Computed values

compound, symmetry, system, experiment, functional, remark, result
triclinic CdGe2O5, "P-1, No. 2", -, -, MACE-MPA-0+D3(BJ) (machine-learned potential), -, volume 11.5 Å³/atom
Ti6GeSb, Pm-3, -, -, HSE06, doubtful: it includes the strain energy of another functional's geometry, formation energy from the elements -0.39 eV atom⁻¹
tetragonal Ag2CdGeTe4, "I-42m, No. 121", "-4.5% uniaxial strain along [100], other dimensions held", -, r2SCAN, -, E_strained − E_unstrained 12.12 meV/atom; longitudinal stress in uniaxial tension (+) or compression (−) -2.682 GPa
orthorhombic TaV3Ge8, "Immm, No. 71", -, -, PBEsol, -, formation energy from the elements -0.24 eV atom⁻¹
NbVN, P4/nmm, -, -, r²SCAN+rVV10, -, volume 11.8 Å³/atom
orthorhombic W4Nb3ReSn4, "Amm2, No. 38", -, -, PBEsol, -, volume 19.1 Å³/atom
rhombohedral Pb3Cd2Te5, "R-3m, No. 166", -, -, r2SCAN, -, volume 32.0 Å³/atom
tetragonal TiMnRh2, "P4/mmm, No. 123", on the lattice of ScMnRh2, -, PBEsol, -, ⟨dNN⟩ 2.673 angstrom; mean distance between the titanium site and the 8 closest atoms 2.673 angstrom
trigonal YZrSbO6, "P-31c, No. 163", -, -, PBEsol, -, volume 13.2 Å³/atom
tetragonal Pd5PbAs, "P4/mmm, No. 123", -0.8% biaxial strain in the (001) plane, -, r2SCAN, -, volume 16.7 Å³/atom
rhombohedral RbErS2, "R-3m, No. 166", -1% uniaxial strain along [1-100], "unstrained RbErS2 (R-3m): a = 4.026, c = 22.802 Å", PBEsol, -, c-axis lattice parameter 22.54 angstrom; density 5.029 g cm⁻³; ⟨dNN⟩ 2.857 angstrom; distance from rubidium to the closest atom in its first coordination shell 3.276 angstrom; largest Rb–ligand distance in the first coordination shell 3.283 angstrom; average transverse strain 0.362 %
hexagonal K4Na2PBi, "P-6m2, No. 187", -, -, PBEsol, -, formation energy from the elements -0.33 eV atom⁻¹